crystal	symmetry	case	experimental value	method	result
Sc6Ti20WC26	Fm-3m, No. 225	H interstitial	-	DFT-r2SCAN	binding energy of one added H atom 1.62 eV; volume that one added H atom takes up -0.6 Å³; change of the cell's net moment with one H atom added -1.03 μB
Ba4Sn2RuO10	I4/mmm, No. 139	-	-	DFT-r2SCAN	shear modulus 74 GPa; Young's modulus 188 GPa
Na2W2O7	Cmce	-	-	DFT-r2SCAN	density 5.55 g/cm³; energy above competing phases -1 meV/atom; cohesive energy 5.78 eV/atom
skutterudite CoAs3	Im-3	-	band gap = 0.18 eV (skutterudite, polycrystal, hot-pressed, thermal gap from resistivity)	DFT-HSE06	theoretical band gap 0.6 eV
Li2Si4O9	C2/c, No. 15	-	-	DFT-r2SCAN	magnetic moment 0.0 μB per atom
Nb5MoC6	Cmcm	-	-	DFT (LDA)	density 8.22 g/cm³; energy above competing phases 33 meV/atom; states at Fermi level 0.22 per eV per atom
PbCd3Si2O9	P21/c, No. 14	-	-	DFT-HSE06	theoretical least direct gap 2.19 eV; theoretical band gap with spin-orbit coupling 2.19 eV
NaPaO3	R-3, No. 148	-	-	DFT-r2SCAN	volume 16 Å³ per atom
Na2Li2Sr2CaSi2N6	Cm, No. 8	-	-	PBEsol ΔSCF, scaled to measurement	estimated energy of Ce³⁺'s lowest 4f-5d absorption 1.97 eV
Zr6Cu3P8	Pm, No. 6	He interstitial	-	DFT-r2SCAN	binding energy of one added He atom -1.29 eV; volume that one added He atom takes up 5.0 Å³; change of the cell's net moment with one He atom added 0.00 μB
BaSrLaAlO5	Pnma, No. 62	-	-	DFT-HSE06	volume 15 Å³ per atom
rock-salt RbBr	Fm-3m	-	density = 3.35 g/cm³ (face-centred cubic), cohesive energy = 140.8 kcal/mol, or 3.053 eV per atom	r²SCAN+rVV10	density 3.42 g/cm³; energy above competing phases -312 meV/atom; cohesive energy 3.14 eV/atom